DFT results

tetragonal FeBi2 (space group I4/mcm, no. 140) was studied in r2SCAN, where its largest atomic moment equals 2.98 μB, its magnetisation equals 0.00 T, its size of the spin polarisation at Fermi level equals 0.00 % and its lead of parallel spins over the best other order equals -16 meV per magnetic atom. Within r2SCAN, the orthorhombic Lu2Cu2Ga3 (0 1 0) surface (space group Cmmm, no. 65) (remark: on (010), N next to Lu, H to Ga and Lu) is found to have a barrier to splitting adsorbed NH3 in r2SCAN of 0.97 eV, a transition-state energy for splitting NH3 in r2SCAN of -0.095 eV and an energy of NH3's fragments side by side in r2SCAN of -0.88 eV. Within r2SCAN, tetragonal Cu2Au6Ga (space group P4_2/mnm, no. 136) is found to have an energy of formation of -0.1 eV per atom. Within HSE06, TlSr8Al11O24Se2 (space group P-4) is found to have a net moment of 0.0 μB per atom. rhombohedral Lu3Pt4 (space group R-3, no. 148) was studied in r2SCAN, where its energy of formation equals -1.3 eV per atom. In the lab, Li2ZnSnSe4 (Pc) shows a density of 4.362 g/cm³ (monoclinic, calculated from X-ray cell). wurtz-kesterite Li2ZnSnSe4 was studied in r2SCAN, where its density equals 4.28 g/cm³, its energy above competing phases equals -16 meV/atom and its cohesive energy equals 3.20 eV/atom. Within PBEsol, rhombohedral Hf4NbC5 (space group R-3m, no. 166) is found to have a density of 12.04 g/cm³, an energy above competing phases of 7 meV/atom and a states at Fermi level of 0.25 per eV per atom. Within r2SCAN, the monoclinic BaZnIn (2 0 -1) surface (space group C2/m, no. 12) is found to have a work function of 2.2 eV. Within HSE06, CuGaGeTe4 (space group I-4) is found to have a theoretical band gap of 0.8 eV. Within r2SCAN+U, 9R-BaMnO3 is found to have a bulk modulus of 118 GPa. Interstitial Na in MgCdO2 (space group R-3m) was studied in r2SCAN (remark: with one Mg atom pushed out of its site, may include the filling of a band), where its binding energy of one added Na atom equals -4.01 eV and its voltage for one added Na atom equals -4.01 V. scheelite-type NaDyW2O8 (space group I-4, no. 82) was studied in r2SCAN, where its energy of formation equals -2.8 eV per atom. CuGePS (space group Pca21) was studied in HSE06, where its theoretical least direct gap equals 1.57 eV and its theoretical band gap with spin-orbit coupling equals 1.26 eV. cubic Gd3Sc5O12 (space group Ia-3d, no. 230) was studied in PBEsol ΔSCF, scaled to measurement, where its estimated energy of Ce³⁺'s lowest 4f-5d absorption equals 2.94 eV. triclinic (NO2)8Mo(AsF6)7F6 (space group P-1, no. 2) was studied in r2SCAN+rVV10, where its energy of formation equals -1.7 eV per atom. Within r2SCAN+rVV10, CuMg2AlSe4 (space group Pmn21) is found to have a density of 3.99 g/cm³, an energy above competing phases of 28 meV/atom and a cohesive energy of 3.87 eV/atom. Within TASK, Ag2GaBO4 (space group I-4) is found to have a theoretical excess of the least direct gap over the band gap in TASK of 0.34 eV. Within r2SCAN, orthorhombic Nb7Si8O28(AsO4) (space group Fmm2, no. 42) (remark: the magnetic order is undecided) is found to have a largest atomic moment of 0.54 μB, a magnetisation of 0.05 T and a lead of parallel spins over the best other order of -3 meV per magnetic atom. orthorhombic Sc2Mo3O12 was studied in r2SCAN+U, where its net moment equals 0.0 μB per atom. Within r2SCAN+rVV10, anti-Th3P4-type La4Bi3 is found to have a net moment of 0.4 μB per atom. Within r2SCAN, triclinic ordered In0.25Ga1.75Si2O7 (space group P1, no. 1) is found to have a net moment of 0.0 μB per atom. Within G₀W₀@r2SCAN, monoclinic MgBe2Te3 (space group Cc, no. 9) is found to have a theoretical band gap by G0W0 of 3.37 eV. the hexagonal Ho2RuIr3 (10-12) surface (space group P6_3/mmc, no. 194) was studied in r2SCAN, where its surface energy equals 2.1 J/m². In the lab, SrCrO4 (P21/c) shows a density of 3.9 g/cm³ (monoclinic, 288 K). monoclinic SrCrO4 was studied in r2SCAN, where its density equals 3.94 g/cm³, its energy above competing phases equals -164 meV/atom and its cohesive energy equals 5.33 eV/atom.